{"formula": "BiInSe3", "sg": "Pnma", "xc": "PBEsol", "transverse speed of sound in a polycrystal [km/s]": 1.360, "elastic Debye temperature [K]": 151.5}
{"formula": "Sr2PdNi3Sn4", "sg": "P-4m2", "case": "neutral tin self-interstitial, 30-atom supercell, referenced to the pure elements", "xc": "SOGGA11", "remark": "doubtful: it includes the strain energy of another functional's geometry", "defect formation energy [eV]": 2.65}
{"formula": "Si", "sg": "C2/m", "case": "(010) surface, 7.7 Å film, hydrogen-capped", "xc": "HSE06", "theoretical band gap [eV]": 2.89, "experimental value": "Si (Fd-3m): band gap 1.14 eV (undoped)"}
{"formula": "Ba3CaSn2Sb4", "sg": "C2", "xc": "r2SCAN", "remark": "doubtful: it includes the strain energy of another functional's geometry", "energy of mixing from Ba2SnSb2 and Ca2SnSb2 in the Immm structure [meV/atom]": 25.67}
{"formula": "NiCuAl3", "case": "(11-20) surface slab, approximately 8 Å thick, with Mg on the outermost Al sites", "xc": "HSE06", "density of states within about 0.2 eV of the Fermi level [states/eV per atom]": 0.339}
{"formula": "HfSnS2Te2", "sg": "P2/m", "case": "freestanding sheet, layer count 1", "xc": "rev-vdW-DF2", "density of states within about 0.2 eV of the Fermi level [states/eV per atom]": 0.152}
{"formula": "NpPt", "sg": "Cmcm", "xc": "r2SCAN", "remark": "doubtful: the cells may be in different spin or electronic states, so their differences needn't come from the stated change", "net moment [μB per atom]": 1.96}
{"formula": "Re2SSeTe2", "sg": "P-1", "case": "freestanding sheet, thickness of 2 layers", "xc": "HSE06+D3(BJ)", "electron affinity [eV]": 3.90}
{"formula": "Ag3Al5", "sg": "P3m1", "case": "zinc substitutional on aluminum (site 6 of 10), x_Zn = 10%", "xc": "LDA", "density of states within about 0.4 eV of the Fermi level [states/eV per atom]": 0.352}
{"formula": "MgV2Rh3", "sg": "P4/mmm", "xc": "r2SCAN+rVV10", "volume [Å³ per atom]": 13.8}
{"formula": "Ga2Te5", "sg": "Cmc21", "case": "sheet, 2 layers", "xc": "HISS", "theoretical smallest direct gap [eV]": 1.671, "hole mass (harmonic mean over directions) [m_e]": 0.395, "experimental value": "Ga2Te5 (I4/m): smallest direct gap 1.36 eV (film, optical absorption corrected for scattering)"}
{"formula": "AgC4N3", "sg": "Ima2", "case": "freestanding sheet, layer count 1", "xc": "r2SCAN+D3(BJ)", "electron affinity [eV]": 2.25}
{"formula": "Ta2NbSi2", "sg": "P4/mbm", "case": "(100) surface, 6.7 Å film", "xc": "r2SCAN", "mean distance to the nearest neighbour [Å]": 2.528, "distance between the film's outermost nuclei [Å]": 5.190, "shortest distance between two atoms [Å]": 2.456}
{"formula": "K2CaSn2S4", "sg": "C2/m", "xc": "r2SCAN", "volume [Å³ per atom]": 30.9}
{"formula": "SnGe(001) surface", "sg": "Pmma", "case": "H-terminated 18.5 Å slab", "xc": "r2SCAN", "theoretical band gap [eV]": 0.00}
{"formula": "RbGdO2(11-20) surface", "sg": "R-3m", "case": "film thickness 7.0 Å", "xc": "HSE06", "largest spin moment on one atom [μB]": 6.905}
{"formula": "chalcopyrite ZnSnP2", "sg": "I-42d", "case": "magnesium substitutional on tin, 1 out of 10", "xc": "SevenNet-0 (machine-learned potential)", "substitution energy [eV]": 0.24}
{"formula": "chalcopyrite ZnSnAs2", "case": "copper substitutional on zinc, 1 out of 8", "xc": "r2SCAN", "theoretical widest gap near the Fermi level [eV]": 0.211, "theoretical gap between filled and empty levels [eV]": 0.000, "experimental value": "undoped ZnSnAs2 (I-42d): band gap 0.7 eV (polycrystal, thermal gap from Arrhenius slope of high-temperature conductivity)"}
{"formula": "TiPt8", "sg": "I4/mmm", "xc": "HISS", "density of states within about 0.4 eV of the Fermi level [states/eV per atom]": 0.636}
{"formula": "Ti9TaPd17", "sg": "I4mm", "xc": "HSE06", "density of states within about 0.4 eV of the Fermi level [states/eV per atom]": 0.494}
{"formula": "Ta4VC4", "sg": "I4/m", "xc": "PBEsol", "volume [Å³ per atom]": 11.6}
{"formula": "Hg3Zn2Te5(100) surface", "sg": "I-4m2", "case": "film thickness 6.7 Å", "xc": "HSE06", "electron affinity [eV]": 3.73}
{"formula": "ZrAuAl2", "sg": "P4/mmm", "case": "Pd substituting for Au, 1 in 8", "xc": "HSE06", "substitution energy [eV]": -0.50}
{"formula": "CrRh2Te4(001) surface", "sg": "C2/m", "case": "film thickness 11.8 Å", "xc": "HISS", "net moment [μB per atom]": 0.47}